{"formula": "HgSnS₃ (mercury tin sulfide)", "sg": "C222₁", "xc": "HSE06", "theoretical direct gap E_g^dir [eV]": 2.03, "theoretical electronic band gap E_g with SOC included [eV]": 2.02}
{"formula": "BiNbO4", "sg": "Pnna", "xc": "HSE06", "theoretical direct gap E_g^dir [eV]": 4.53, "theoretical electronic band gap E_g with SOC included [eV]": 4.16, "density [g/cm³]": 7.24, "decomposition energy ΔE_d (compound minus competing phases) [meV atom⁻¹]": -36, "expt.": "band gap = 3.08 eV (powder, diffuse reflectance); BiNbO4 (P-1): band gap = 3.36 eV (powder, diffuse reflectance); BiNbO4 (phase not stated): density = 7.297 g/cm³ (from XRD lattice parameters)"}
{"formula": "alpha-chromium oxide hydroxide", "sg": "R3m", "xc": "HSE06+D3", "theoretical direct gap E_g^dir [eV]": 4.93, "density [g/cm³]": 4.17, "expt.": "CrO(OH) (bracewellite, Pnma): density = 4.47 g/cm³ (single crystal)"}
{"formula": "RbSrI₃ (rubidium strontium iodide)", "sg": "Pnma", "xc": "HSE06", "theoretical direct gap E_g^dir [eV]": 5.01}
{"formula": "LaBiO₂Te", "sg": "C2/m", "xc": "HSE06", "theoretical direct gap E_g^dir [eV]": 1.96}
{"formula": "Mg₂VN₃ (magnesium vanadium nitride)", "sg": "Cc", "xc": "HSE06", "theoretical direct gap E_g^dir [eV]": 2.81}
{"formula": "BiRuTe (bismuth ruthenium telluride)", "sg": "P2₁/c", "xc": "HSE06", "theoretical direct gap E_g^dir [eV]": 1.02}
{"formula": "POBr9", "sg": "P-1", "xc": "HSE06", "theoretical direct gap E_g^dir [eV]": 2.96}
{"formula": "ordered Ge₀.₈₇₅Si₀.₁₂₅", "sg": "P4̄3m", "xc": "HSE06", "theoretical direct gap E_g^dir [eV]": 1.12}
{"formula": "zinc cyanamide", "sg": "R3m", "xc": "HSE06", "theoretical direct gap E_g^dir [eV]": 4.53, "density [g/cm³]": 3.50, "decomposition energy ΔE_d (compound minus competing phases) [meV atom⁻¹]": 66}
{"formula": "MoONCl", "sg": "P2₁/m", "xc": "HSE06", "theoretical direct gap E_g^dir [eV]": 2.24}
{"formula": "silicon pyrophosphate", "sg": "P6₃/m", "xc": "HSE06", "theoretical direct gap E_g^dir [eV]": 8.19}
{"formula": "Cs₂LiAlCl₆ (cesium lithium aluminum chloride)", "sg": "Fm3̄m", "xc": "PBEsol", "theoretical direct gap E_g^dir [eV]": 3.94}
{"formula": "TlSn₂Se₂Cl", "sg": "Pmn2₁", "xc": "HSE06", "theoretical direct gap E_g^dir [eV]": 1.13}
{"formula": "CsP₄N₇", "sg": "Pnma", "xc": "HSE06", "theoretical direct gap E_g^dir [eV]": 5.31}
{"formula": "disodium oxalate", "sg": "Fddd", "xc": "HSE06", "theoretical direct gap E_g^dir [eV]": 6.47}